| crystal | symmetry | system | functional | remark | magnetic moment [μB per atom] | experiment |
|---|---|---|---|---|---|---|
| Ba2FeLi | R3m | - | MVS | not the ground state | 0.67 | - |
| Heusler FeCo₂Si | - | +2.25% (001) biaxial strain | DFT (LDA) | - | 1.15 | FeCo2Si (Fm-3m): net moment = 1.49 μB/atom (at 5 K, by SQUID magnetometry, on a polycrystal) |
| monoclinic Sn₂Cu₂Eu | C2/m | - | DFT (r2SCAN) | - | 1.38 | - |
| cubic ZrNiF₆ | Fm3̄m | +0.75% (001) biaxial strain | AM05 | - | 0.25 | - |
| rhombohedral NiIrNa₂ | R3m | - | HSEsol | - | 0.33 | - |
| trigonal MoCrSn₂S₈ | P3m1 | - | r2SCAN+rVV10 | not the ground state | 0.17 | - |
| cubic CuPdRb₂F₆ | Fm3̄m | lattice fixed to that of Rb₂PdAgF₆ | BLYP | - | 0.00 | - |
| tetragonal Pt₂FeMn | I4̄m2 | - | TM | - | 0.14 | - |
| SrEuCu2As2 | P-3m1 | on the lattice of SrCaCu2As2 | PBEsol+SOC | - | 1.16 | - |
| FeCd2Ag | P4/mmm | +3% biaxial strain in the (001) plane, other dimensions held | DFT (r2SCAN) | - | 0.73 | - |
| tetragonal ErSi₂ | - | - | hybrid DFT (HSE06) | doubtful: it relaxed to a cell whose proportions differ from the given one's by over 8% | 0.73 | - |
| tetragonal MnCrCaP₂ | I4̄m2 | -3% (100) biaxial strain | SCAN+rVV10 | - | 0.71 | - |
| rhombohedral IrLa₆O₁₂ | R3̄ | +2.4% uniaxial deformation along [0001], cell otherwise fixed | DFT-PBEsol | - | 0.16 | - |
| tetragonal Ru₂MnTa | P4/mmm | - | optB86b-vdW | - | 0.97 | - |
| orthorhombic FeTiO₃ | Amm2 | - | LAK | - | 0.80 | - |
| ZrVNb2 | Imm2 | - | DFT-PBEsol | - | 0.27 | - |
| orthorhombic Ni₅Pd | Cmmm | - | DFT-PBEsol | - | 0.60 | - |
| MnCd3Se4 | P-42m | - | DFT (r2SCAN) | - | 0.00 | - |
| tetragonal MnN | - | +1.6% (001) biaxial strain | DFT (r2SCAN) | - | 0.00 | - |
| orthorhombic VMg₂O₃ | Immm | - | optB88-vdW | - | 0.00 | - |
| monoclinic InCr₂Sc₆S₃ | C2/m | - | DFT-PBEsol | not the ground state | 0.65 | - |
| orthorhombic NiPtCo | Imm2 | - | DFT (LDA) | - | 0.91 | - |
| D03-ordered AlFe₃ | - | - | LAK | - | 2.02 | saturation moment per atom = 1.3 μB |
| B2 HfCo | Pm3̄m | - | r2SCAN+rVV10 | - | 0.48 | - |